DFT results

BaMn2Sb2 in I4/mmm (+2.4% uniaxial strain along [110]) was studied in DFT (PBEsol) (remark: not the ground state), where its calculated energy gap equals 0.00 eV. When unstrained BaMn2Sb2 (tetragonal ThCr2Si2-type, I4/mmm) is measured, the band gap is 0.41 eV (four-probe electrical resistivity).

Within PBE0@PBE, alpha-beryllium dichloride in Ibam, No. 72 is found to have a calculated energy gap of 8.66 eV.

Within DFT (PBE), ZrSiO4 in I41md is found to have a calculated energy gap of 3.01 eV. When ZrSiO4 (I41/amd) is measured, the band gap is 7.1 eV (estimate from synchrotron-excited luminescence spectra).

HfZr2O6 in C2, No. 5 was studied in DFT (r2SCAN), where its calculated energy gap equals 5.06 eV.

Within DFT (PBE), ordered PtS1.4Se0.6 in P3m1, No. 156 (ordered P3m1 structure with 30% unlike-atom pairs) is found to have a calculated energy gap of 0.00 eV.

Within PBE+D3(BJ), ordered W0.75Mo0.25Se3 in P4, No. 75 is found to have a calculated energy gap of 0.29 eV.

cadmium metastannate in C2/m, No. 12 ((100) biaxial strain, ε = +2.4%) was studied in HSE06@PBE, where its calculated energy gap equals 2.22 eV. In experiments on unstrained CdSnO3 (Pnma), the band gap is 3.0 eV (powder).

Mg2ZnO3 in C2/m, No. 12 was studied in HSE06@PBE, where its calculated energy gap equals 5.01 eV.

ordered Ga0.5In0.5YN2 in P4/mmm, No. 123 was studied in DFT (PBEsol), where its calculated energy gap equals 0.00 eV.

Within DFT (PBE), cristobalite-like germanium(IV) selenide in I-42d, No. 122 (-2.4% strain applied along the [100] axis) is found to have a calculated energy gap of 1.56 eV. Experimentally, unstrained GeSe2 (amorphous) has an optical gap of 2.24 eV (298 K, approximate).

NaLaZn2Cd2P4 in Pm, No. 6 was studied in HSE06@PBE, where its calculated energy gap equals 1.33 eV.

PdAu3Sn in P3m1, No. 156 ((0001) biaxial strain, ε = -2.25%) was studied in PW91, where its calculated energy gap equals 0.00 eV.